Calculated properties

| Crystal | Symmetry | Case | Method | Remark | Result | expt. |
|---|---|---|---|---|---|---|
| BaMnSb$_{2}$ | I4/mmm, #139 | uniaxial [110] strain of +1.5% | DFT-PBEsol | - | largest single-site spin moment (m$_{max}$) 3.636 Bohr magnetons; strain energy 1.440 meV/atom; uniaxial stress (tension positive) 1.056 GPa | BaMnSb2 (I4/mmm): ordered moment = 3.95 μB (for Mn, at 4 K, by neutron diffraction, on a single crystal) |
| NaMn$_{2}$InTe$_{4}$ | I$\bar{4}$2m, #121 | uniaxial [110] strain of +4.5% | DFT-PBEsol | - | largest single-site spin moment (m$_{max}$) 4.033 Bohr magnetons | - |
| VNbO4 | I-4m2 | spins alternating (001) planes | PBE+rVV10L | - | largest single-site spin moment (m$_{max}$) 1.648 Bohr magnetons | - |
| NiPS3 | C2/m | - | DFT-PBE | - | largest single-site spin moment (m$_{max}$) 1.105 Bohr magnetons | ordered moment = 1.05 μB (monoclinic layered honeycomb, for Ni, quoted from earlier experiment) |
| layered Li$_{2}$MnO$_{3}$ | - | (001)-plane biaxial strain: -1.5% | vdW-DF | - | largest single-site spin moment (m$_{max}$) 2.584 Bohr magnetons | unstrained Li2MnO3 (C2/m): ordered moment = 2.345 μB (for Mn, 6 K, neutron powder diffraction) |
| CuZn$_{2}$O$_{3}$ | P3m1, #156 | P3m1 ordering, 17% unlike pairs | DFT-PBE | doubtful | largest single-site spin moment (m$_{max}$) 0.446 Bohr magnetons | - |
| Ni$_{3}$PO$_{4}$F$_{3}$ | R3, #146 | - | DFT (r2SCAN) | - | largest single-site spin moment (m$_{max}$) 1.710 Bohr magnetons | - |
| MnTiO$_{3}$-I | - | (0001)-plane biaxial strain: -4.5% | DFT-PBE | - | largest single-site spin moment (m$_{max}$) 3.708 Bohr magnetons | unstrained MnTiO3 (R-3): ordered moment = 4.55 μB (powder, for Mn, 4.2 K, neutron diffraction) |
| Fe$_{3}$Rh$_{2}$Ge | Fd$\bar{3}$m, #227 | - | DFT-PBE | - | largest single-site spin moment (m$_{max}$) 3.060 Bohr magnetons | - |
| Cs$_{4}$BaNi$_{3}$F$_{12}$ | R$\bar{3}$m, #166 | - | DFT (r2SCAN) | - | largest single-site spin moment (m$_{max}$) 1.760 Bohr magnetons | - |
| MnGa$_{4}$ | Im$\bar{3}$m, #229 | - | DFT (r2SCAN) | - | largest single-site spin moment (m$_{max}$) 1.778 Bohr magnetons | ordered moment = 0.8 μB (for Mn, at 1.5 K, by neutron powder diffraction, on a polycrystal) |
| gamma-Ni | - | spins antiparallel between neighbouring (111) planes | DFT (r2SCAN) | - | largest single-site spin moment (m$_{max}$) 0.486 Bohr magnetons | Ni (Fm-3m): ordered moment = 0.62 μB (for Ni, neutron scattering) |
| VO$_{2}$ | Pnma, #62 | - | HSEsol | - | largest single-site spin moment (m$_{max}$) 1.070 Bohr magnetons | - |
| Ba$_{2}$TiRuO$_{6}$ | Amm2, #38 | - | hybrid DFT (HSE06) | doubtful | largest single-site spin moment (m$_{max}$) 1.421 Bohr magnetons | - |
| Co4YGdB4 | P4/mmm | - | PBE+U | - | largest single-site spin moment (m$_{max}$) 6.910 Bohr magnetons | - |
| h-YFeO$_{3}$ | P6$_{3}$/mmc, #194 | FM state | HSEsol | - | largest single-site spin moment (m$_{max}$) 4.214 Bohr magnetons | - |
| LuSc$_{2}$Mn$_{3}$O$_{9}$ | P6$_{3}$cm, #185 | - | PBE+U | - | largest single-site spin moment (m$_{max}$) 3.820 Bohr magnetons | - |
| MnRuGa$_{3}$ | P$\bar{4}$c2, #116 | - | DFT-PBE | - | largest single-site spin moment (m$_{max}$) 3.210 Bohr magnetons | - |
| NaMnSb | P4/nmm, #129 | uniaxial [110] strain of +1% | DFT-PBEsol | - | largest single-site spin moment (m$_{max}$) 3.608 Bohr magnetons; strain energy 0.396 meV/atom; uniaxial stress (tension positive) 0.517 GPa | unstrained NaMnSb (PbFCl type, P4/nmm): ordered moment = 4.08 μB (for Mn, extrapolated to 0 K) |
| MgCoO$_{3}$ | R$\bar{3}$, #148 | - | hybrid DFT (HSE06) | - | largest single-site spin moment (m$_{max}$) 0.654 Bohr magnetons | - |
| NaFeF$_{4}$ | P2$_{1}$/c, #14 | - | DFT (r2SCAN) | - | largest single-site spin moment (m$_{max}$) 4.250 Bohr magnetons | - |
| MnZn$_{3}$SeTe$_{3}$ | Amm2, #38 | pressure: 4 GPa | hybrid DFT (HSE06) | - | largest single-site spin moment (m$_{max}$) 4.419 Bohr magnetons | - |
| EuPt$_{4}$In$_{4}$ | P6$_{3}$/mmc, #194 | - | PBE+U | - | largest single-site spin moment (m$_{max}$) 6.670 Bohr magnetons | - |
| La$_{2}$FeAlO$_{6}$ | P4/mmm, #123 | - | DFT-PBEsol | doubtful | largest single-site spin moment (m$_{max}$) 2.033 Bohr magnetons | - |